DFT results

## ordered Ga0.2Al0.8N (space group I-4), uniaxial [110] strain of +3%
HSE06 hybrid DFT results
computed smallest direct gap: 4.776 eV

## NiTlTe (space group C2/m)
PET-OMat-S (machine-learned potential) results
remark: without LO-TO splitting
top optical phonon: 245 cm⁻¹

## simple cubic elemental phosphorus, at 5 gigapascals
r2SCAN meta-GGA results
computed band gap: 0.00 eV
experiment: P (black phosphorus (orthorhombic), Cmce) at ambient pressure: band gap = 0.33 eV (4.4 K, scanning tunneling spectroscopy)

## ordered WGe0.75Si1.25 (space group Cm)
DFT-LDA results
density of states within about 0.4 eV of the Fermi level: 0.176 states/eV per atom

## Ba2IrAu (space group R3m), +2.4% (0001) biaxial strain, out-of-plane dimension fixed
mTASK results
remark: doubtful: the average over energy may be far from the value at the Fermi level itself, and can even change the other way
density of states within about 0.2 eV of the Fermi level: 0.547 states/eV per atom

## BaZn2Bi2 (space group I4/mmm), uniaxial [110] strain of +0.5%
DFT (PBEsol) results
density of states within about 0.2 eV of the Fermi level: 0.257 states/eV per atom

## BaSrCaPbSe4 (space group P1)
PET-MAD-S 1.6+D3(BJ) (machine-learned potential) results
shear modulus (Hill average): 29.65 GPa
Young's modulus (Hill average): 73.76 GPa
highest zone-centre vibration of the computed cell: 204.4 cm⁻¹
energy relative to the P2/m order: -8.489 meV/atom
Poisson's ratio (Hill average): 0.244
longitudinal speed of sound in a polycrystal: 4.017 km/s

## Sc2In2SeS5 (space group Cm)
HSE06+D3 results
volume: 24.1 Å³ per atom